Calculated properties

Within TPSSh, GaAlAsSb [P3m1] (at 2 GPa) is found to have a theoretical energy gap of 1.03 eV.
Within DFT-r2SCAN, Cd1 Pb2 Se4 Sn1 [No. 160] is found to have a theoretical energy gap of 0.55 eV.
Cs1 Hg1 Li1 Se2 [No. 119] was studied in DFT (LDA), where its theoretical energy gap equals 0.86 eV.
NiAs-type MgTe [P63/mmc] (+3% biaxial strain in the (11-20) plane) was studied in HISS+SOC, where its theoretical energy gap equals 1.47 eV. In experiments on unstrained MgTe (F-43m), the band gap is 3.67 eV (2 K).
Within MVS, Cs2PoI6 [I4/m] is found to have a theoretical energy gap of 2.25 eV.
Within DFT-r2SCAN, S1 Te2 Zn3 [No. 36] is found to have a theoretical energy gap of 2.06 eV.
Ca1 Cd2 O3 [No. 164] was studied in N12-SX, where its theoretical energy gap equals 2.29 eV.
Within HSE12s, Al1 Ga3 Nb4 Zr4 [No. 38] is found to have a theoretical energy gap of 0.00 eV.
delafossite AgInO2 [R-3m] (-1% uniaxial strain along [11-20]) was studied in DFT-r2SCAN, where its theoretical energy gap equals 0.72 eV. As measured, unstrained AgInO2 (α, delafossite, R-3m) has a band gap of 1.9 eV.
InGaZnO4 (IGZO) [No. 160] (+2% uniaxial strain along [0001], other dimensions held) was studied in PBEsol0, where its theoretical energy gap equals 3.48 eV. Experiment gives unstrained InGaZnO4 (R-3m) a band gap of 3.27 eV (powder, optical gap).
Within DFT-HSE06, Co1 Mo3 [No. 71] is found to have a theoretical energy gap of 0.00 eV.
Within DFT-HSE06, Ga5Al3Sb8 [Amm2] is found to have a theoretical energy gap of 1.21 eV.
Ga1 Na1 O4 Pb1 [No. 82] (on the lattice of NaGaGeO4) was studied in DFT-PBEsol, where its theoretical energy gap equals 1.45 eV.
tetragonal BaO2 [I4/mmm] (-4.5% biaxial strain in the (110) plane) was studied in HSEsol, where its theoretical energy gap equals 3.56 eV.
Within DFT-HSE06, Sc2Ti4O11 [C2/m] is found to have a theoretical energy gap of 4.21 eV.
GaAlSb2 [P21/m] was studied in TPSSh, where its theoretical energy gap equals 0.59 eV.
Within DFT-PBEsol, B2 C2 Ca1 [No. 140] is found to have a theoretical energy gap of 0.38 eV.
Within DFT-HSE06, Mn2 Sn2 Y1 [No. 139] (remark: not the ground state) is found to have a theoretical energy gap of 0.00 eV.
Within PBEsol+DMFT, N1 Ti3 [No. 167] is found to have a theoretical energy gap of 0.00 eV.
Be2TeO [Cmmm] was studied in DFT-HSE06, where its theoretical energy gap equals 0.82 eV.
Au1 Pd1 Ti2 [No. 225] (on the lattice of Sc2PdAu) was studied in rSCAN, where its theoretical energy gap equals 0.00 eV.
YPd2Sn [Fm-3m] (at 2.5 GPa) was studied in DFT-HSE06, where its theoretical energy gap equals 0.00 eV. As measured, YPd2Sn (D0_3 (BiF3 type), Fm-3m) at ambient pressure has a band gap of 0 eV (a metal, no gap).
Within DFT-r2SCAN, K2 La1 Te4 Y1 [No. 10] is found to have a theoretical energy gap of 1.80 eV.
C1 Li1 Lu1 [No. 216] (on the lattice of LiScC) was studied in DFT (LDA), where its theoretical energy gap equals 0.66 eV.